{"compound": "Zn2Au2YMg", "space_group": "P-3m1", "method": "DFT (LDA)", "N(E) within ~0.2 eV of EF [states/eV per atom]": 0.454}
{"compound": "SnPbInI7", "space_group": "Cm", "method": "DFT-r2SCAN", "ρ_calc [g cm⁻³]": 5.471, "mean nearest-neighbor separation [Å]": 3.045, "unit cell dimension a [Å]": 14.80, "lattice parameter b [Å]": 4.369, "c-axis length [Å]": 13.04, "lattice angle β of the conventional cell [°]": 106.9}
{"compound": "Pb4SrBaTe6", "space_group": "C2/m", "system": "-2.4% uniaxial strain along [010]", "method": "rev-vdW-DF2", "mean atomic volume [Å³/atom]": 37}
{"compound": "Ru3WSi4", "space_group": "R3", "method": "HISS", "wavenumber of the lowest-lying optical phonon at the Brillouin zone centre (negative if imaginary) [1/cm]": 135.7}
{"compound": "Zn3Hg2Se4Te", "space_group": "R3m", "method": "DFT-HSE06", "calculated lowest direct band-gap energy E_dir [eV]": 0.664}
{"compound": "Mn2CaP2", "space_group": "I4/mmm", "method": "MACE-MPA-0 (machine-learned potential)", "mean atomic volume [Å³/atom]": 15}
{"compound": "InAgCu3", "space_group": "Cm", "method": "vdW-DF3-opt1", "N(E) within ~0.2 eV of EF [states/eV per atom]": 0.284}
{"compound": "Cu2BaGeS4", "space_group": "P3_121", "measured": "a = 6.209 Å (single crystal, 296 K, single-crystal X-ray diffraction); Cu2BaGeS4 (trigonal): density = 4.432 g/cm³ (single crystal, calculated from X-ray cell)", "method": "DFT-r2SCAN", "unit cell dimension a [Å]": 6.226, "c-axis length [Å]": 15.46, "ρ_calc [g cm⁻³]": 4.466, "mean nearest-neighbor separation [Å]": 2.377, "shortest Ba nearest-neighbour distance [Å]": 3.158, "maximum first-shell Ba–neighbour separation r_max [Å]": 4.000}
{"compound": "Sn3ZrS6Se2", "space_group": "C2/m", "method": "PET-OMat-S (machine-learned potential)", "G_VRH [GPa]": 22.13, "Hill-averaged Young's modulus [GPa]": 54.76, "Poisson's ratio (Hill)": 0.237, "polycrystalline longitudinal elastic wave velocity vl [km/s]": 3.830, "aggregate shear-wave velocity VS [km/s]": 2.248, "θD^el [K]": 253.0}
{"compound": "WAg3", "space_group": "Pmmm", "method": "DFT-r2SCAN", "ρ_calc [g cm⁻³]": 12.56, "mean nearest-neighbor separation [Å]": 2.692, "unit cell dimension a [Å]": 2.692, "lattice parameter b [Å]": 4.219, "c-axis length [Å]": 5.907, "average Ag-site bond length (12 nearest neighbors) [Å]": 2.884}
{"compound": "Nb4TiTaSi4", "space_group": "P4/m", "method": "DFT-r2SCAN", "N(E) within ~0.4 eV of EF [states/eV per atom]": 0.471}
{"compound": "Zn2PtGe", "space_group": "P6_3/mmc", "method": "DFT-r2SCAN", "N(E) within ~0.2 eV of EF [states/eV per atom]": 0.171}
{"compound": "InNi2Si2", "space_group": "I4/mmm", "method": "DFT-PBEsol", "formation energy from the elements [eV/atom]": -0.2}
{"compound": "SnSiC", "space_group": "P-3m1", "system": "on the lattice of GeSiC", "method": "AM05", "N(E) within ~0.2 eV of EF [states/eV per atom]": 0.143}
{"compound": "ordered CdSe0.6Te0.4", "space_group": "Imm2", "system": "on the lattice of Hg5Se3Te2", "method": "Stillinger-Weber (force field)", "wavenumber of the lowest-lying optical phonon at the Brillouin zone centre (negative if imaginary) [1/cm]": 51.78}
{"compound": "TiSnPtSe6", "space_group": "Cm", "method": "rVV10", "formation energy from the elements [eV/atom]": -0.5}
{"compound": "RhAgS2", "space_group": "R-3m", "method": "DFT-r2SCAN", "mean atomic volume [Å³/atom]": 19}
{"compound": "AlZn2AuTe4", "space_group": "I-42m", "method": "PET-OMat-S (machine-learned potential)", "elastic constant C44 [GPa]": 26.61, "Poisson's ratio (Hill)": 0.310, "polycrystalline longitudinal elastic wave velocity vl [km/s]": 3.445, "aggregate shear-wave velocity VS [km/s]": 1.806, "θD^el [K]": 193.1}
{"compound": "NaCl-type InSe", "method": "DFT-r2SCAN", "mean atomic volume [Å³/atom]": 25}
{"compound": "orthorhombic SiSe2", "space_group": "Ibam", "system": "at 2 GPa", "measured": "SiSe2 (phase not stated) at ambient pressure: band gap = 2.4 eV", "method": "r2SCAN+D3(BJ)", "remark": "doubtful: two programs disagree under rev-vdW-DF2", "calculated Eg [eV]": 1.7}
{"compound": "Al2Rh4NbTi", "space_group": "Pmm2", "system": "on the lattice of TiNbCo4Al2", "method": "DFT-PBEsol", "electron-phonon coupling constant λ": 0.429, "electron mean free path (EMFP) at 300 K [nm]": 3.360}
{"compound": "V2WSiC4", "space_group": "P3m1", "method": "DFT-r2SCAN", "wavenumber of the lowest-lying optical phonon at the Brillouin zone centre (negative if imaginary) [1/cm]": 88.00}
{"compound": "KHCl2", "space_group": "R-3m", "system": "on the lattice of TlHCl2", "method": "DFT-r2SCAN", "wavenumber of the lowest-lying optical phonon at the Brillouin zone centre (negative if imaginary) [1/cm]": 60.09, "average high-frequency dielectric constant": 2.000, "mean long-wavelength refractive index": 1.414, "refractive index difference ne − no": 0.171}
{"compound": "Cu2GeSSe2", "space_group": "Imm2", "method": "optB88-vdW", "N(E) within ~0.2 eV of EF [states/eV per atom]": 0.192}
{"compound": "ordered HgSe0.75S0.25", "space_group": "Amm2", "system": "at 3 GPa", "method": "MACE-MPA-0 (machine-learned potential)", "remark": "without LO-TO splitting", "maximum zone-center phonon frequency (no LO-TO splitting) [1/cm]": 241}
{"compound": "chalcopyrite SnZnAs2", "measured": "volume = 25.04 Å³/atom (diffraction)", "method": "HSE12s+SOC", "mean atomic volume [Å³/atom]": 26}
{"compound": "AgNO3", "space_group": "R3c", "method": "HSE06+BSE", "Eb (lowest direct exciton) [eV]": 1.086, "lowest optically allowed excitonic transition energy [eV]": 2.629}
{"compound": "Li2GaBSe4", "space_group": "I-4", "method": "MACE-MPA-0 (machine-learned potential)", "bulk modulus B [GPa]": 40}
{"compound": "Cd2Cu2Ba2S5", "space_group": "C2/m", "system": "+1% uniaxial strain along [001]", "method": "DFT-PBEsol", "strain energy [meV/atom]": 0.400, "uniaxial stress σ (positive in tension) [GPa]": 0.561}
{"compound": "ZnRuTi2", "space_group": "P4/mmm", "system": "+1% uniaxial strain along [001]", "method": "rev-vdW-DF2", "mean atomic volume [Å³/atom]": 15}
{"compound": "GaAlN2", "space_group": "P-4m2", "system": "+0.8% biaxial strain in the (001) plane", "method": "DFT-HSE06", "calculated lowest direct band-gap energy E_dir [eV]": 4.069, "strain energy [meV/atom]": 1.217, "half-trace of the in-plane stress tensor (compression negative) [GPa]": 2.188}
{"compound": "Mo3Ta5", "space_group": "Im-3m", "method": "DFT-HSE06", "calculated Eg [eV]": 0.0}